DFT results

Crystal & Symmetry & Case & Functional & Remark & Result & measured \\
\hline
potassium silver fluoride (KAgF$_6$) & No. 148 & - & diffusion Monte Carlo on cohesion (with LDA's fixed nodes) & - & cohesive energy by diffusion Monte Carlo 2.29 eV per atom & - \\
lithium actinium telluride (LiAcTe$_2$) & No. 225 & - & DFT (PBE) & - & volume 31.1 Å³/atom & - \\
intermetallic LuMgIn & No. 189 & - & r2SCAN meta-GGA & - & density 7.20 g/cm³; energy above competing phases -86 meV/atom; cohesive energy 3.23 eV/atom; states at Fermi level 0.13 per eV per atom & - \\
BaCuSe$_2$TeY & No. 63 & - & HSE06 hybrid DFT & - & calculated least direct gap 1.64 eV; density 5.54 g/cm³; energy above competing phases 26 meV/atom & - \\
potassium barium titanium sulfide (K$_2$BaTiS$_4$) & No. 121 & - & r2SCAN+rVV10 & the crystal is unstable & energy to give off solid S 0.46 eV per S atom & - \\
U2TaC3 & P-3m1 & - & DFT (PBE) & - & formation energy -0.36 eV/atom & - \\
cesium rubidium yttrium bromide (CsRb$_2$YBr$_6$) & No. 7 & - & r2SCAN+rVV10 & - & net magnetic moment 0.00 μB/atom & - \\
rhombohedral O$_3$PbZr & No. 161 & gap: HSE06, wavelength: 589, thickness: 500 & r2SCAN+rVV10 & - & calculated Kane energy of the transition across the least direct gap 3.34 eV & - \\
CO$_3$V & No. 167 & - & r2SCAN meta-GGA & - & net magnetic moment 0.60 μB/atom & - \\
potassium silver nickel oxide (K$_3$AgNiO$_3$) & No. 107 & - & r2SCAN meta-GGA & - & density 3.42 g/cm³; energy above competing phases 93 meV/atom; cohesive energy 3.41 eV/atom & - \\
intermetallic Mn$_2$NiAuSn$_2$ & No. 115 & - & r2SCAN meta-GGA & - & largest atomic moment 4.02 μB; magnetisation 0.82 T; size of the spin polarisation at Fermi level 11 %; lead of parallel spins over the best other order 32 meV per magnetic atom & - \\
gamma-MnO(OH) & P21/c & - & r2SCAN+U & - & density 4.28 g/cm³; energy above competing phases -23 meV/atom & density 4.3 g/cm³ (monoclinic, 298 K) \\
In5P3Te3 & Pmm2 & - & r2SCAN+rVV10 & - & bulk modulus 46 GPa & - \\
intermetallic YMgSn & No. 129 & - & DFT (PBE) & - & net magnetic moment 0.00 μB/atom & - \\
intermetallic La$_5$NiGa$_2$ & No. 69 & - & r2SCAN meta-GGA & - & formation energy -0.42 eV/atom & - \\
EuTe & P63/mmc & - & DFT (PBE) & - & volume 35.4 Å³/atom & EuTe (Fm-3m): volume 35.68 Å³/atom (diffraction) \\
Br$_2$O$_2$U & No. 62 & - & r2SCAN meta-GGA & - & density 6.05 g/cm³; energy above competing phases -13 meV/atom; cohesive energy 5.14 eV/atom & - \\
CuMnTeI & I212121 & - & r2SCAN meta-GGA & - & density 5.22 g/cm³; energy above competing phases 118 meV/atom; cohesive energy 3.03 eV/atom & - \\
intermetallic SrSn & No. 63 & - & DFT (PBE) & - & volume 35.3 Å³/atom & volume 33.92 Å³/atom (diffraction) \\
intermetallic Hf$_5$CoBi$_3$ & No. 193 & - & r2SCAN meta-GGA & - & volume 21.3 Å³/atom & - \\
strontium nickel oxide (SrNi$_3$O$_6$) & No. 10 & - & r2SCAN meta-GGA & - & net magnetic moment 0.00 μB/atom & - \\
lithium iron palladium nitride (LiFe$_6$PdN$_2$) & No. 8 & - & r2SCAN meta-GGA & - & net magnetic moment 1.68 μB/atom & - \\
manganese iron oxide (MnFeO$_4$) & No. 31 & - & r2SCAN+U & - & density 4.67 g/cm³ & - \\
LiMnCrO3 & C2 & - & r2SCAN+U & - & largest atomic moment 4.19 μB; magnetisation 0.61 T; lead of parallel spins over the best other order -61 meV per magnetic atom & - \\